First-principles data

| compound | symmetry | case | observed | method | volume [Å³ per atom] |
|---|---|---|---|---|---|
| SnGe | #119 | +1.2% uniaxial strain along [110] | - | DFT-PBEsol | 22.6 |
| Nb5N6 | #193 | +3% biaxial strain in the (0001) plane | unstrained Nb5N6 (P63/mcm): volume = 11.02 Å³/atom (diffraction) | MACE-MPA-0 (machine-learned potential) | 11.7 |